{"formula": "PTeS3", "sg": "P21/c", "xc": "HSE06 hybrid DFT", "calculated electronic band gap of a single layer [eV]": 2.25}
{"formula": "RbZn4(BO3)3", "sg": "P2/c", "xc": "r2SCAN meta-GGA", "atomic volume [Å³/atom]": 12.8, "experiment": "volume = 12.80 Å³/atom (diffraction)"}
{"formula": "PtAu(SO4)2", "sg": "C2/m", "case": "(10-1) face, terminated by O over 3 O, from the bulk band edges", "xc": "r2SCAN meta-GGA", "electron affinity χ [eV]": 6.67}
{"formula": "CdInPS", "sg": "R3m", "case": "In-site vacancy, at the allowed chemical potentials that minimize its formation energy", "xc": "r2SCAN+rVV10 with HSE06 band edges", "remark": "further charges may be stable", "formation energy (EF = Eg/2) [eV]": 2.67}
{"formula": "alpha-MoTe2", "case": "substitutional Ta on the Mo site, at the allowed chemical potentials that minimize its formation energy", "xc": "r2SCAN+rVV10 with HSE06 band edges", "formation energy (EF = Eg/2) [eV]": -0.11}
{"formula": "K2Zn(H2P2O7)2·2H2O", "sg": "P-1", "case": "substitutional F on the O site, 2i, frac. coords. 0.05 0.21 0.77, growth conditions minimizing the defect's E_form", "xc": "r2SCAN with HSE06 band edges", "E_f(q = +1, EF = E_VBM) [eV]": -2.47, "E_f(q = -1, EF = E_VBM) [eV]": 5.99}
{"formula": "Nb1.5Ti1.5Se4", "sg": "P63/m", "case": "random alloy", "xc": "r2SCAN meta-GGA", "mixing enthalpy ΔH_mix [meV atom⁻¹]": 22.1, "mixing enthalpy interaction parameter [eV per shared site]": 0.206, "net spin magnetization [Bohr magnetons per atom]": 0.04, "crystallographic density Dx [g/cc]": 5.70, "volume expansion relative to Vegard's rule [%]": 0.1}
{"formula": "wurtzstannite Cu2HgGeS4", "case": "substitutional Li on the Hg site, at the allowed chemical potentials that minimize its formation energy", "xc": "r2SCAN with HSE06 band edges", "formation energy (EF = Eg/2) [eV]": 0.19}
{"formula": "ordered CdSn0.5Si0.5P2", "sg": "I-4", "case": "(101) face, terminated by half a plane of P over Cd, P and Sn, from the bulk band edges", "xc": "HSE06 hybrid DFT", "electron affinity χ [eV]": 3.24}
{"formula": "AgMnSnS4", "sg": "Imma", "case": "(110) face, terminated by half a plane of Ag over S, from the bulk band edges", "xc": "HSE06 hybrid DFT", "E_vac − E_VBM [eV]": 6.33}
{"formula": "MnPt2Te6", "sg": "C2/m", "xc": "r2SCAN+rVV10", "closest Pt–Te contact distance [Å]": 2.67, "closest Mn–Te contact distance [Å]": 2.72}
{"formula": "ZnGa2SiAs4", "sg": "I-42m", "case": "substitutional Mg on the Ga site", "xc": "HSE06 hybrid DFT", "ε(0/-1) − Ev [eV]": 0.02, "Ec − ε(0/-1) [eV]": 1.66}